PBEsol+D3(BJ) predicts that a (11-20) film of KZnP (ca. 8 Å thick) has an ionization potential of 3.8 eV.
SG4 gives a sheet of PtTeSe4 an ionization potential of 4.9 eV.
r2SCAN gives Ge substituting for Cu in CuBS2 [I-42d] (1 in 8) a calculated ε(lowest unoccupied) − ε(highest occupied) of 0.000 eV and a calculated maximum bandgap in the neighbourhood of the Fermi energy of 0.232 eV. In the lab, CuBS2 (I-42d) shows an optical gap of 3.61 eV (at an unstated temperature, by diffuse reflectance, on a powder).
mBEEF predicts that Nb4Au(100) [C2/m] (thickness t = 20.2 Å) has a vacuum work function of 3.5 eV.
SevenNet-0 (machine-learned potential) predicts that NbV2C2(11-20) [R-3m] (thickness t = 7.5 Å) has a γ_surf of 2.9 J m-2.
r2SCAN predicts that a neutral Sc-on-Rh antisite in ScNbRuRh [F-43m] (32-atom cell, from the pure elements) has a defect formation enthalpy ΔHf of 1.8 eV.
HSE06 predicts that BeZnSiGeAs4 [C2] has a calculated band gap of 1.4 eV.
PBEsol gives a neutral bismuth vacancy (V_Bi) (site 2 of 2) in LiAgBi2Se4 [P2/m] (pure-element reservoirs, 32-atom supercell) a defect formation enthalpy ΔHf of 2.4 eV.
r2SCAN predicts that Ti2PtSi2(100) [P4/mbm] (thickness t = 15.4 Å) has a mean NN distance of 2.457 Å, a film thickness t from the outermost nuclear positions of 14.36 Å and a shortest interatomic contact of 2.311 Å.
optB88-vdW predicts that a neutral Ag vacancy (site 3 of 4) in Ag7Cu2 [C2/m] (36-atom cell, Cu-rich) (remark: doubtful: it includes the strain energy of another functional's geometry) has a defect formation enthalpy ΔHf of 1.0 eV.
r2SCAN gives Sc substituting for Cu in CuPN2 [I-42d] (1 in 8) a substitutional energy of 0.4 eV.
HSE06 predicts that the (010) surface of In2GaAlS6 [C2/c] (7.8 Å film) has a calculated band gap of 2.0 eV.
r²SCAN+SOC gives ScZr2N3(10-10) [P-3m1] (thickness t = 8.3 Å) a DOS within ~0.2 eV of EF of 0.412 states/eV per atom.
PBEsol predicts that the (100) surface of CoPt3 [I4/mmm] (7.6 Å film) has a magnetic moment of 0.7 μB per atom.
PBEsol gives Ru substituting for Cr (12-fold site) in Cr [Pm-3n] (1 in 32) a DOS within ~0.4 eV of EF of 0.881 states/eV per atom.
PBEsol gives AgAl2Cu2 [P4/m] a mean atomic volume of 14 A^3/atom.
r²SCAN+SOC gives In5NAs3Sb [R3m] a DOS within ~0.2 eV of EF of 0.080 states/eV per atom.
PBEsol predicts that the (100) surface of In3B2PAs4 [Imm2] (5.7 Å film) has a vacuum work function of 4.7 eV.
r2SCAN gives a neutral lanthanum vacancy (V_La) (8-fold site) in La3Au8Al3 [P-1] (28 atoms/cell) an average outward movement of the atoms coordinating the defect site of -0.101 Å and a maximum displacement of a host atom from its unrelaxed position of 0.396 Å.
r²SCAN-L predicts that substitutional rhodium on the indium site (Rh_In) in delafossite copper indium oxide (1 of 7 replaced) has a calculated maximum bandgap in the neighbourhood of the Fermi energy of 0.775 eV and a calculated ε(lowest unoccupied) − ε(highest occupied) of 0.775 eV.
HSE06 predicts that neutral interstitial fluorine (F_i) in Li2BiSbTe4 [P2/m] (pure-element reservoirs, 32-atom supercell) (remark: doubtful: it includes the strain energy of another functional's geometry) has a defect formation enthalpy ΔHf of -2.2 eV.
r2SCAN gives AgSbSe(010) [Pnma] (thickness t = 10.7 Å) a vacuum work function of 4.9 eV.
rev-vdW-DF2 predicts that substitutional rhenium on the germanium site (Re_Ge) in Ge2As2Te5 [P-3m1] (x_Re = 25%) (remark: doubtful: the moment doesn't fit the electron count, so bands are partly filled on this k-mesh) has a net μ_spin per cell of 1.135 Bohr magnetons and a largest local spin magnetic moment μ_spin of 0.946 Bohr magnetons.
MS-B86bl gives Pd6Bi5AsSb2 [P1] (closely spaced dopants) a DOS within ~0.4 eV of EF of 0.432 states/eV per atom.